* monoclinic ZrO2 (space group P21/c), Bi on Zr's site: r²SCAN, against HSE06's band edges defect's donor level, below the conduction-band bottom 3.24 eV, defect's acceptor level, above the valence-band top 1.97 eV, defect's deepest level, from the nearer band edge 1.97 eV
* Zr3Mn2Ga6 (space group Pmmn, #59), (011) surface: r²SCAN adsorption energy of whole NH3 in r2SCAN -1.02 eV
* orthorhombic Sr2ScGaO5: DD-RSH-CAM with spin-orbit coupling calculated excess of the least direct gap over the band gap by DD-RSH-CAM 0.00 eV
* YTaPt6 (space group P4/mmm, #123), Ne_i defect: r²SCAN binding energy of one added Ne atom -6.65 eV, volume that one added Ne atom takes up 19.6 Å³, change of the cell's net moment with one Ne atom added 0.00 μB
* beta-Zn2V2O7 (space group C2/m): r²SCAN+rVV10 volume 11.9 Å³/atom; vs observed: volume = 12.71 Å³/atom (diffraction)
* Ba3In2O6 (space group I4/mmm): HSE calculated least direct gap 2.89 eV, calculated band gap with spin-orbit coupling 2.14 eV, density 6.44 g/cm³, energy above competing phases -7 meV/atom; vs observed: band gap = 2.8 eV (tetragonal, powder)
* Cu2V6O15 (space group P-1, #2), (010) surface: r²SCAN adsorption energy of whole H2 in r2SCAN -0.20 eV
* Cu4ZrTe4 (space group I-42m, #121): r²SCAN shear modulus 29 GPa, Young's modulus 74 GPa